Simulation summary

Formula; Space group; Case; Theory; Remark; Result; experimental value
Co3Ni4; I4/mmm, #139; -; r2SCAN; -; "cell parameter a 2.461 angstrom; c lattice constant 24.50 angstrom"; -
MnIn2S2Se2; Cm, #8; bismuth atom occupying a manganese lattice site, substitution level 1/4; PET-OMat-S (machine-learned potential); doubtful; energy of substitution 0.7 eV; -
EuHgPb; P63mc; (10-10) surface, 8.6 Å film; PBEsol; -; "mean nearest-neighbour distance 3.087 angstrom; film thickness (nucleus to nucleus) 7.502 angstrom; shortest nearest-neighbor distance 2.958 angstrom"; -
FrAsSe3; P21, #4; (100) facet, t_film = 14.8 Å; HSE06; -; calculated smallest direct gap 1.442 eV; -
BaAg2SiSe2Te2; C2, #5; chlorine atom occupying a selenium lattice site, substitution level 1/8; HSE06; -; "calculated widest gap in the density of states around EF 1.184 eV; calculated HOMO-LUMO energy gap ΔEHL 0.000 eV"; -
In5GaP3As3; Pm, #6; neutral interstitial gallium, supercell size: 24 atoms; r²SCAN+SOC; -; calculated HOMO-LUMO energy gap ΔEHL 0.000 eV; -
Ir2Ni8Zn; C2/m, #12; (001) facet, t_film = 10.9 Å; optB88-vdW; doubtful: it includes the strain energy of another functional's geometry; surface energy 3.1 J/m²; -
CuSbTe; Pnma, #62; -; HSE06; -; "calculated widest gap in the density of states around EF 0.462 eV; calculated HOMO-LUMO energy gap ΔEHL 0.462 eV"; -
β-CuCNS; P63mc, #186; titanium atom occupying a copper lattice site, substitution level 1/8; TASK; -; "M_tot per cell 3 μB; largest local magnetic moment (spin contribution) 1.792 μB"; -
AlN; P42/mnm, #136; -; HSE06; -; average volume per atom 11 Å3/atom; AlN (P63mc): volume 10.43 Å³/atom (diffraction)
Y2PdAuAl4; Amm2, #38; neutral vacancy on the yttrium sublattice (next to 10 Al, 2 Au, 3 Pd and 2 Y), 32-atom supercell, referenced to the pure elements; AM05; doubtful: it includes the strain energy of another functional's geometry; formation enthalpy 3.4 eV; -
chalcopyrite MgSiP2; -; ruthenium atom occupying a silicon lattice site, substitution level 1/10; r2SCAN; -; energy of substitution 1.4 eV; -
Nb3Br8; P-3m1, #164; -; r²SCAN+D3(BJ); -; E_f -1.3 eV per atom; -
V4SnC2Se; P-6m2, #187; -; r2SCAN; -; mean density of states in a window of roughly ±0.4 eV centred on EF 0.711 states/eV per atom; -
Ta4WTiC6; P3m1, #156; hafnium atom occupying a tantalum lattice site (site 2 of 4), substitution level 1/16; HISS; -; mean density of states in a window of roughly ±0.4 eV centred on EF 0.232 states/eV per atom; -
In3Ga4As7; R3; neutral As-on-In antisite, 28-atom cell; PBEsol; -; calculated HOMO-LUMO energy gap ΔEHL 0.028 eV; -
MnFe4Ni15; P4/mmm, #123; molybdenum atom occupying an iron lattice site (site 1 of 2), 12.5% Mo-doped; PBEsol; -; "mean density of states in a window of roughly ±0.4 eV centred on EF 0.889 states/eV per atom; spin polarization near the Fermi level -32.19 %; M_tot per cell 43 μB; largest local magnetic moment (spin contribution) 3.269 μB"; -
Fe3Pt; P63/mmc, #194; (0001) facet, t_film = 10.6 Å; r2SCAN; -; surface energy 2.0 J/m²; -
Fe3Al2Si3; P-1, #2; cobalt atom occupying an aluminum lattice site (15-fold site), substitution level 1/8; B3PW91; doubtful: the moment doesn't fit the electron count, so bands are partly filled on this k-mesh; "calculated widest gap in the density of states around EF 0.271 eV; calculated HOMO-LUMO energy gap ΔEHL 0.000 eV; M_tot per cell 2.25 μB; largest local magnetic moment (spin contribution) 2.036 μB"; undoped Fe3Al2Si3 (P-1): band gap 0.18 eV (polycrystal, Arrhenius plot of resistivity)
CdHgZnS3; C2, #5; -; PET-OMAD-S+D3(BJ) (machine-learned potential); -; average volume per atom 19 Å3/atom; -
Sr2IrNiO6; I4/m, #87; (100) facet, t_film = 10.9 Å; r2SCAN; -; electron affinity 4.9 eV; -
Co4InSe8; F-43m, #216; neutral vacancy on the cobalt sublattice, 26-atom supercell, referenced to the pure elements; HSE06; doubtful: it includes the strain energy of another functional's geometry; formation enthalpy 3.7 eV; -
Sn2Te2Se; R-3m, #166; two-dimensional structure, thickness of 2 layers; rVV10; -; cleavage energy 0.5 J/m²; -
MgLaZnIn2; I-4m2, #119; neutral vacancy on the zinc sublattice, 25-atom supercell, referenced to the pure elements; LDA; doubtful: it includes the strain energy of another functional's geometry; formation enthalpy 1.4 eV; -
NbWMo2Te8; Pm, #6; antimony atom occupying a tellurium lattice site (site 7 of 8), substitution level 1/32; rev-vdW-DF2; -; mean density of states in a window of roughly ±0.4 eV centred on EF 0.380 states/eV per atom; -
CaTiF6; C2/m, #12; yttrium atom occupying a calcium lattice site, substitution level 1/4; r2SCAN; -; energy of substitution -0.6 eV; -
NiGe2; Fm-3m; (110) surface, 10.0 Å film; r2SCAN; -; mean density of states in a window of roughly ±0.2 eV centred on EF 0.347 states/eV per atom; -
Mn7RuN8; P4/mmm; far pair; r2SCAN; "not the ground state; doubtful"; pair interaction energy E_int (negative values indicate attraction) 0.284 eV; -
KH3O2; P21/c, #14; neutral vacancy on the hydrogen sublattice (site 1 of 3), supercell size: 24 atoms; TM; doubtful; calculated widest gap in the density of states around EF 2.335 eV; -
Ta4MoSi3C8; P3m1; B substituting for C (site 4 of 8), 1 in 24; HSE12s; -; mean density of states in a window of roughly ±0.4 eV centred on EF 0.329 states/eV per atom; -
InGaAl3P5; Cm, #8; neutral vacancy on the phosphorus sublattice (site 2 of 5), 30-atom supercell, referenced to the pure elements; MACE-MPA-0 (machine-learned potential); -; formation enthalpy 3.6 eV; -
In4Al3As6Sb; Cm, #8; tin atom occupying an indium lattice site (site 1 of 4), substitution level 1/12; HSE06; -; "calculated widest gap in the density of states around EF 0.611 eV; calculated HOMO-LUMO energy gap ΔEHL 0.000 eV"; -